First-principles data

When FePt2Rh in I-4m2 is calculated with DFT-LDA, the formation energy is -0.09 eV per atom.
When KLaO6Sn2 in P4/mmm is calculated with MACE-MPA-0 (machine-learned potential), the bulk modulus is 148 GPa.
When CSi4Sn in P3m1 ((0001) biaxial strain, ε = -3%) is calculated with rev-vdW-DF2, the density of states within about 0.4 eV of the Fermi level is 0.264 states/eV per atom, the energy relative to the unstrained cell is 14.97 meV/atom and the mean in-plane stress, positive in tension is -2.948 GPa.
When calcium orthostannate (Ca2SnO4) in Pbam ((001) biaxial strain, ε = +3%) is calculated with r2SCAN meta-GGA, the volume is 13.7 Å³ per atom. Experiment gives unstrained Ca2SnO4 (Pbam) a volume of 13.02 Å³/atom (diffraction).
We ran LAK on OsPTa in Pnma and found that its density of states within about 0.4 eV of the Fermi level is 0.297 states/eV per atom.
When AlGa3In2Se6 in P1 (P1 atomic arrangement) is calculated with DFT-LDA (remark: doubtful: it includes the strain energy of another functional's geometry), the energy relative to the Cm order is 0.768 meV/atom.
When OPRuY in P4/nmm ((001) biaxial strain, ε = -0.5%) is calculated with HISS, the density of states within about 0.2 eV of the Fermi level is 0.177 states/eV per atom.
We ran SevenNet-l3i5 (machine-learned potential) on Hf3Mn3Ru4Ir2 in P4/mmm (remark: without LO-TO splitting) and found that its highest zone-center phonon frequency is 217 cm⁻¹.
When Hg3Se2Sn2Te3 in C2/m is calculated with DFT-LDA, the density of states within about 0.2 eV of the Fermi level is 0.299 states/eV per atom.
We ran MS0 on MgO5Zn4 in Immm and found that its theoretical band gap is 1.63 eV. Measurements on Zn0.8Mg0.2O (alloy, wurtzite, P63mc) find an optical gap of 3.75 eV (film, 300 K, nominal composition, Mg fraction 0.1725 by EDX, Tauc plot of absorption).
When Al3CuPt4 in P2/m (lattice parameters set to Ag4CuAl3 values) is calculated with r2SCAN meta-GGA, the elastic Debye temperature is 244.1 K.
We ran DFT (PBEsol) on B3Fe6N2 in R-3m (P = 6 GPa) and found that its theoretical band gap is 0.00 eV.